DFT results

We ran DFT-PBE on ZrGeO₄ (space group Cmmm, orthorhombic) and found that its volume is 11.6 Å³/atom. Experimentally, ZrGeO4 (I41/a) has a volume of 10.41 Å³/atom (diffraction). When Ti₂MoAlC₂ (space group P6₃mc, hexagonal) (-2% (112̄0) biaxial strain) is calculated with PET-OMat-S (machine-learned potential), the energy relative to the unstrained cell is 12.69 meV/atom and the mean in-plane stress, positive in tension is -8.421 GPa. We ran PET-OMat-S (machine-learned potential) on Ni₃Cd₃Te₄ (space group Pm, monoclinic) (-1.6% (010) biaxial strain) and found that its volume is 23.4 Å³/atom. When CdGeSb₂Te₅ (space group P3m1, trigonal) is calculated with DFT (LDA) (remark: doubtful: it includes the strain energy of another functional's geometry), the formation energy is -0.12 eV/atom.